DFT results

B-Ta2O5 (C2/c) by r2SCAN => length of lattice vector a 12.85 angstrom, lattice constant b 4.873 angstrom, unit-cell parameter c 5.542 angstrom; vs expt.: a = 12.785, b = 4.854, c = 5.528 Å (X-ray powder diffraction, on the paper's own axes)
Al₄NAs₂Sb (Pmm2, no. 25), Si replacing As (Si_As) (site 1 of 2), 1 in 8 by r2SCAN => length of lattice vector a 3.893 angstrom, lattice constant b 3.807 angstrom, unit-cell parameter c 10.89 angstrom, average distance from the dopant site to its 4 nearest neighbors 2.377 angstrom, relative change in mean atomic volume 0.003 %
PtCuAl₂ (P4mm, no. 99), Au replacing Pt (Au_Pt), 1 in 8 by r2SCAN => length of lattice vector a 2.813 angstrom, unit-cell parameter c 7.254 angstrom, average distance from the dopant site to its 12 nearest neighbors 2.749 angstrom, relative change in mean atomic volume 0.585 %
CsCl-type BeCo by r2SCAN => length of lattice vector a 2.574 angstrom; vs expt.: a = 2.611 Å (CsCl type (B2))
tetragonal WO3 (P4/ncc), N substituting for O (next to 1 W), 4.17% N by r2SCAN (remark: doubtful: the cells may differ in a second way, such as a distortion that only some of them made, so their differences needn't come from the stated change) => length of lattice vector a 5.290 angstrom, unit-cell parameter c 7.836 angstrom, d_avg (doped site to nearest atom) 1.801 angstrom, relative change in mean atomic volume 0.844 %
ZrTi₄N₅ (R3̄m, no. 166) by r2SCAN => length of lattice vector a 3.045 angstrom, unit-cell parameter c 37.33 angstrom
BN (P6̄m2, no. 187), C replacing N (C_N) (site 1 of 2), 1 in 18 by rev-vdW-DF2 => length of lattice vector a 2.522 angstrom, unit-cell parameter c 6.456 angstrom, average distance from the dopant site to its 3 nearest neighbors 1.506 angstrom, relative change in mean atomic volume 0.495 %
BiVC2 (P3m1) by PBE+D3(BJ) => length of lattice vector a 3.467 angstrom, unit-cell parameter c 11.82 angstrom